Formula  Space group  Case  measured  Theory  Remark  Computed band-gap energy [eV]
CsRbHOCl  P1  -  -  HSE06  -  4.80
rubidium dibromoiodate (RbIBr2)  R-3m  using the KIBr2 cell parameters  -  PBEsol  -  1.86
SrAgRhH6  F-43m  -  -  sX-LDA  -  3.54
B19 MoRh  -  -  MoRh (phase not stated): band gap 0 eV (a metal, no gap)  optPBE-vdW  -  0.00
CsNO3  Pmmn  -  -  PBEsol  -  3.17
SrLi2O2  I4_1/amd  -  -  PBEsol  -  3.13
indium gallium zinc oxide (InGaZnO4)  R3m  (11-20) biaxial strain, ε = -1%  unstrained InGaZnO4 (R-3m): band gap 3.5 eV (single crystal)  HSE06  -  3.00
SrO3  Aea2  at 5 GPa  -  DD-PBE0  -  6.44
Ba2MgAu  P4/mmm  -  -  HSE06  -  0.00
AgNCO  Cmcm  -1% biaxial strain in the (100) plane  unstrained AgNCO (Cmcm): optical gap 4.0 eV (optical)  r2SCAN+D3(BJ)  -  2.38
zinc metasilicate ilmenite  -  at a pressure of 10 GPa  -  LDA  -  4.33
IrCuAl4  P4/mcc  -  -  PBEsol  -  0.00
Ca2AuCu  Amm2  -  -  HSE06  -  0.00
CsRbPb2Br6  Pmn2_1  -  -  HSE06  -  3.65
AgLi2PS4  I-42m  +6.75% shear strain between [100] and [001]  -  HLE17  -  2.83
Sc4NbTe4  C2/m  -  -  vdW-DF-cx  -  0.00
BaAl2SiSe6  P1  -  -  HSE06  -  3.31
TaNbFe  Imma  -  -  LDA  -  0.00
ZrTi2Pt3Si3  P3m1  (0001) biaxial strain, ε = +1%  -  SCAN+rVV10  -  1.26
Ge2TiNbO6  R3  -  -  PBEsol  -  0.00
Ga4AlP2As3  R3m  +3% biaxial strain in the (0001) plane, other dimensions held  -  MS2  -  1.02
SnHfO3  R-3c  -  -  r2SCAN  -  2.38
AlB3Sb2As2  Cm  -  -  HLE17  doubtful: the gap is so narrow that the bands may be crossed or inverted  0.12
Sn3Ge8Pb  P3m1  (11-20) biaxial strain, ε = -2.25%  -  rVV10  -  0.00